| Formula | Space group | Case | Method | Remark | Result | experimental value |
|---|---|---|---|---|---|---|
| rutile SnO<sub>2</sub> | - | Li<sub>i</sub><sup>×</sup>, supercell of 24 atoms | r2SCAN meta-GGA | - | calculated largest energy gap near the Fermi level 1.828 eV; calculated ε(lowest unoccupied) − ε(highest occupied) 0.000 eV | undoped SnO2 (P42/mnm): band gap 3.3 eV (powder, diffuse-reflectance absorption edge) |
| Zn<sub>2</sub>CaSb<sub>2</sub> (11-20) surface | P-3m1, trigonal | 4.5 Å thick film | DFT (PBE) | - | ⟨d<sub>NN</sub>⟩ 2.760 Å; vertical distance between the film's topmost and bottommost nuclei 2.830 Å; shortest nearest-neighbor distance 2.664 Å | - |
| Si<sub>8</sub>C<sub>5</sub>Ge<sub>3</sub> | P-4, tetragonal | N<sub>C</sub> (site 4 of 4), 1-in-10 replacement | DFT (PBE) | doubtful: it includes the strain energy of another functional's geometry | substitution energy E<sub>sub</sub> -0.16 eV | - |
| ordered Ge<sub>0.25</sub>Si<sub>0.75</sub> | Fmm2, orthorhombic | - | GFN1-xTB (tight binding) | - | calculated ε(lowest unoccupied) − ε(highest occupied) 0.038 eV | - |
| ZnCaF<sub>4</sub> (010) surface | Cmmm, orthorhombic | 7.1 Å thick film | PBE0@PBE | - | electron affinity χ 2.40 eV | - |
| CaHBr | P4/nmm, tetragonal | atomically thin sheet, N = 3 layers | DFT-LDA | - | energy of cleavage 0.21 J m⁻² | - |
| ordered In<sub>0.75</sub>Ga<sub>0.25</sub>Se | P3m1, trigonal | P<sub>Se</sub> (site 3 of 4), 1-in-16 replacement | PBE+D3(BJ) | doubtful: the moment doesn't fit the electron count, so bands are partly filled on this k-mesh | net spin magnetization integrated over the cell 0.556 μB; largest atomic spin magnetic moment 0.053 μB | - |
| AlTiAs | Fdd2, orthorhombic | Ta<sub>Ti</sub>, biaxially strained by +2.4% in the ordered crystal's own (001) plane, 1 out of 8 | DFT (PBE) | - | a 5.174 Å; b-axis length 9.105 Å; lattice constant c 8.489 Å; average distance from the impurity site to the 10 nearest atoms 2.843 Å; ΔV<sub>atom</sub>/V<sub>atom</sub> 0.004 % | - |
| ordered Sn<sub>0.5</sub>Ge<sub>0.5</sub>O<sub>2</sub> | I4<sub>1</sub>md, tetragonal | - | DFT-LDA | - | excess enthalpy over a mechanical mixture of P42/mnm SnO<sub>2</sub> and P42/mnm GeO<sub>2</sub> 46.28 meV atom⁻¹ | - |
| ordered Ga<sub>0.5</sub>Al<sub>0.5</sub>P<sub>0.5</sub>As<sub>0.5</sub> | P3m1, trigonal | Si<sub>Ga</sub> (next to 3 As and 1 P), 1-in-8 replacement | r2SCAN meta-GGA | doubtful | net spin magnetization integrated over the cell 0.318 μB; largest atomic spin magnetic moment 0.029 μB | - |
| CoFeMn | P3m1, trigonal | - | MEAM (force field) | without LO-TO splitting | highest-frequency Γ mode without LO–TO splitting 259 cm-1 | - |
| Co<sub>5</sub>Fe (001) surface | P2/m, monoclinic | 12.0 Å thick film | DFT (PBEsol) | - | average DOS within approximately ±0.2 eV of the Fermi level 1.030 states/eV per atom; spin polarization P close to the Fermi level -69.13 %; largest atomic spin magnetic moment 2.466 μB | - |
| NbSe<sub>2</sub> | P6<sub>3</sub>/mmc, hexagonal | atomically thin sheet, N = 2 layers | PBE+D3(BJ) | - | ⟨d<sub>NN</sub>⟩ 2.595 Å; thickness between the outermost atoms 9.509 Å; mean interlayer d-spacing 6.131 Å | - |
| GeBiSbSe<sub>4</sub> | R3m, rhombohedral | atomically thin sheet, 1 monolayer | rev-vdW-DF2 | doubtful | ionization potential 5.87 eV | - |
| ZrO<sub>2</sub> | Pca2<sub>1</sub>, orthorhombic | - | DFT-LDA | - | mean atomic volume 10.9 Å3/atom | volume 11.28 Å³/atom (diffraction) |
| Al<sub>3</sub>P<sub>2</sub>As | P3m1, trigonal | As<sub>Al</sub><sup>×</sup> (next to 1 As and 3 P), -1.2% biaxial strain in the (0001) plane (cubic {111}), 24-atom supercell, referenced to the pure elements | rSCAN | doubtful: it includes the strain energy of another functional's geometry | defect formation enthalpy ΔH<sub>f</sub> 3.01 eV | - |